DFT results

- Heusler NbCo2Al (Fm-3m), at 2 GPa: GAM electronic density of states near the Fermi level (within about 0.2 eV) 0.253 states/eV per atom, average Fermi velocity 3.580 10⁵ m/s, spin polarization near the Fermi level 93.94 %, largest on-site spin moment 1.145 Bohr magnetons [observed: NbCo2Al (Fm-3m) at ambient pressure: ordered moment = 0.67 μB (for Co)]
- BeCd5Te6 (P3m1): DFT-r2SCAN average volume per atom 33.2 Å³ per atom
- trigonal Hf₂Zr₃N₄ (P3̄m1), at 12 GPa: DFT-r2SCAN theoretical band gap E_g 0.00 eV
- tetragonal ZrIrZn₅ (P4/mmm): LAK electronic density of states near the Fermi level (within about 0.2 eV) 0.263 states/eV per atom
- rhombohedral LiLa₂FeO₆ (R3̄), -3% biaxial strain in the (11-20) plane, other dimensions held: DFT-HSE06 (remark: not the ground state; doubtful) effective mass of electrons 1.41 mₑ
- tetragonal Ag₂CoSnS₄ (I4̄2m): DFT-PBEsol average volume per atom 21.5 Å³ per atom
- orthorhombic Ti₂Pt₃ (Cmcm), +0.8% uniaxial strain along [001]: DFT-r2SCAN unit-cell edge length a 14.17 Å, cell parameter along the b axis 4.738 Å, length of lattice vector c 4.671 Å, D_calc 14.42 g/cm³, mean nearest-neighbour (NN) spacing 2.637 Å, shortest Pt–X distance (X in the first shell) 2.614 Å
- tetragonal Na₂SrSnSe₄ (I4̄2m): rMS-RPBEl hole conductivity effective mass (directional harmonic mean) 1.151 mₑ
- L10 iron palladium (P4/mmm), spins up-up-down: PBEsol+SOC electronic density of states near the Fermi level (within about 0.4 eV) 1.345 states/eV per atom, largest on-site spin moment 2.811 Bohr magnetons, maximum absolute local orbital moment 0.088 Bohr magnetons, ΔE vs. the FM-start solution 187.2 meV per Fe atom [observed: FePd (P4/mmm): ordered moment = 3.01 μB (for Fe, extrapolated from room temperature to 0 K, by neutron diffraction)]
- tetragonal GeH₈ (I4̄m2), at 1 GPa: GLLB-SC effective mass of electrons 1.00 mₑ
- tetragonal BaMgNi₅P₂ (P4/mmm): DFT-PBEsol electronic density of states near the Fermi level (within about 0.2 eV) 0.662 states/eV per atom
- cubic RhCoAl₂ (Fm3̄m): DFT-PBEsol softest optical mode frequency at q = 0 (negative if unstable) 219.0 cm⁻¹
- monoclinic Ta₄V₃CrFe₄ (P2/m): DFT-r2SCAN Debye characteristic temperature from elastic data 390.4 K
- orthorhombic tantalum(V) oxide (Pbam), -2% uniaxial strain along [100]: mBJ theoretical minimum direct band gap 4.325 eV [observed: unstrained Ta2O5 (Amm2): band gap = 4.0 eV (powder, diffuse reflectance)]
- Sb4SiSe8 (F-43m): MS-B86bl average volume per atom 30.0 Å³ per atom
- WN (Pnma): PET-OMAD-S (machine-learned potential) formation energy from the elements -0.39 eV per atom [observed: WN (phase not stated): formation enthalpy = -24 kJ/mol, or -0.124 eV/atom]